Computed values

When a neutral missing silicon atom in TaSi2 (No. 153) (supercell of 27 atoms) is calculated with DFT (PBE), the density of states within about 0.4 eV of the Fermi energy is 0.307 states/eV per atom. When GeS (Pnma) is measured, the band gap is 1.6 eV (nanostructure, 60 layers, absorption edge). We ran GLLB-SC on a nanosheet of orthorhombic GeS (No. 62) (1-layer slab) and found that its calculated electronic band gap is 2.72 eV. When a sheet of ZrSn2S3Se3 (Cm) (1 layer) is calculated with DFT (LDA) (remark: doubtful), the ionization energy is 6.10 eV. When the ZrSiC2 (11-20) surface (No. 160) (8.2 Å thick) is calculated with DFT (LDA), the calculated minimum direct energy gap is 0.750 eV. We ran PET-MAD-S 1.6 (machine-learned potential) on S substituting for Sb in Al3SbAs2 (Imm2) (1 in 5) and found that its ΔE_sub is -1.25 eV. We ran DFT (r2SCAN) on the alpha-NaFeO2-type BiKS2 (10-10) surface (7.2 Å thick) and found that its ⟨d_NN⟩ is 2.679 Å, its distance between the top and bottom atomic planes of the slab is 6.799 Å and its separation of the closest pair of atoms is 2.422 Å. We ran DFT (PBEsol) on a neutral lutetium interstitial in Sc2LuF9 (No. 65) (supercell of 24 atoms) and found that its maximum host-atom displacement Δr_max is 0.917 Å. When Zn substituting for Cu in Ba2CuO2Cl (R-3m) (1 in 4) is calculated with MACE-MPA-0 (machine-learned potential), the ΔE_sub is 0.54 eV. When a nanosheet of Sn3MgO4 (No. 25) (2L) is calculated with HSE06@PBE (remark: doubtful), the ionization energy is 5.24 eV. We ran RPBE on TiAl3O6 (R3) (remark: doubtful: it includes the strain energy of another functional's geometry) and found that its ΔE_f is -2.62 eV/atom. When a substitutional bismuth impurity at the tungsten site in MoWS2Se2 (No. 164) (sublattice concentration 1/6) is calculated with PBE+D3(BJ), the lattice constant a is 3.280 Å, the c-axis length is 24.66 Å, the average of the 6 shortest interatomic distances from the doping site is 2.743 Å and the relative variation of the volume per atom is 3.421 %. We ran DFT (LDA) on the GeSiO4 (100) surface (No. 4) (4.3 Å thick) and found that its ionization energy is 8.64 eV. When Mo3WTe8 (No. 187) is calculated with DFT (PBE), the calculated maximum bandgap in the neighbourhood of the Fermi energy is 0.857 eV and the calculated HOMO-LUMO gap is 0.857 eV. When the InNi2Ti2 (100) surface (No. 136) (13.7 Å thick) is calculated with DFT (r2SCAN) (remark: doubtful: it includes the strain energy of another functional's geometry), the surface energy σ is 2.12 J/m^2. When a sheet of gamma-GaSe (R3m) (2 layers) is calculated with r2SCAN+D3(BJ), the cleaving energy is 0.27 J/m^2. When BiInCuZr (No. 129) is calculated with optB88-vdW (remark: doubtful: it includes the strain energy of another functional's geometry), the ΔE_f is -0.06 eV/atom. When a neutral missing oxygen atom (next to 2 Ti) in MnTi2Ca2O8 (No. 12) (supercell of 26 atoms) is calculated with hybrid DFT (HSE06), the calculated HOMO-LUMO gap is 1.382 eV, the total magnetic moment per cell is 4 μB and the max. atomic spin moment m_s is 2.531 μB. In the lab, AuCa3 (Pnma) shows a volume of 33.03 Å³/atom (diffraction). When AuCa3 (No. 62) is calculated with DFT (PBEsol), the volume is 31.5 Å3/atom. When the BiPO4 (001) surface (No. 63) (3.6 Å thick) is calculated with HSE06@PBE, the calculated minimum direct energy gap is 4.525 eV. When Sn8AuPd (No. 21) is calculated with PET-OMAD-S (machine-learned potential), the compression modulus is 61 GPa. We ran PET-OMAD-S (machine-learned potential) on the pyrite-type OsSe2 (001) surface (11.9 Å thick) and found that its surface energy σ is 1.23 J/m^2. We ran PBE0@PBE on Al2PSb (No. 160) and found that its calculated minimum direct energy gap is 1.752 eV. When a (111) thin film of Rb2S (approx. thickness 9 Å, Cs instead of the outermost Rb) is calculated with DFT (PBE), the E_vac − E_CBM is 0.96 eV. When a neutral niobium interstitial in NbGaC2 (No. 186) (32-atom host supercell, chemical potentials taken from the elemental phases) is calculated with DFT (r2SCAN) (remark: doubtful: it includes the strain energy of another functional's geometry), the E_form is 1.06 eV.